Computed values

At the PBE level, a (001) film of NiSi (about 8 Å thick, with Ge for the outermost Si) shows a calculated band gap of 0.00 eV.
At the PBE level, a neutral Ni-site vacancy (VNi) (site 1 of 3) in Fe₃CoNi₈ (Cmmm) (supercell of 24 atoms) shows a mean outward shift of the defect site's first shell of neighbours of -0.023 Å and a largest shift of a host atom of 0.066 Å.
According to WC, the (110) surface of zinc-blende SiGe (F-43m) (11.9 Å film, hydrogen-capped) (remark: doubtful: it includes the strain energy of another functional's geometry) has a surface energy relative to the bulk and H2 molecules of 0.251 J/m².
According to SevenNet-l3i5 (machine-learned potential), Pb₂HfTiO₆ (I4/m) has a volume of 13.3 Å³/atom.
According to PBE, AlIn5N2As3Sb (P1) has a calculated band gap of 0.00 eV.
According to r2SCAN, a Pb substitutional on Li (PbLi) in lithium hydride (R-3m) (-2.4% (111) epitaxial strain, dopant fraction 1/16) has a calculated widest gap near the Fermi level of 0.758 eV and a calculated gap between filled and empty levels of 0.000 eV.
At the PBE0@PBE level, the (001) alpha-cristobalite silica surface (P4₁2₁2) (7.1 Å thick layer) shows an ionization energy of 9.92 eV. As measured, SiO2 (amorphous) has an ionisation energy of 9.4 eV.
According to LDA, a nanosheet of arsenic triselenide (C2/m) (1 layer thick) has an ionization energy of 5.37 eV.
At the r2SCAN+D3(BJ) level, a nanosheet of Bi₂OS₂ (P4/nmm) (2-layer slab) shows a calculated band gap of 0.90 eV. In experiments on Bi2OS2 (P4/nmm), the optical gap is 0.99 eV (from a Tauc plot that assumes a direct transition, at an unstated temperature, by diffuse reflectance, on a powder).
According to PBE, the (110) surface of theta-Al2O3 (C2/m) (8.6 Å film) has a surface energy of 1.79 J/m2. Measurements on Al2O3 (phase not stated) find a mean surface energy of 0.905 J/m² (face).
According to PBE, the (10-10) α-nickel(II) sulfide surface (P6₃/mmc) (14.9 Å thick layer) has a calculated band gap of 0.00 eV. In experiments on bulk NiS (hexagonal NiAs-type, low-temperature phase, P63/mmc), the band gap is 0.15 eV (single crystal, optical reflectivity).
According to PBE, rubidium hexafluorostannate (P-3m1) has a volume of 18.2 Å³/atom.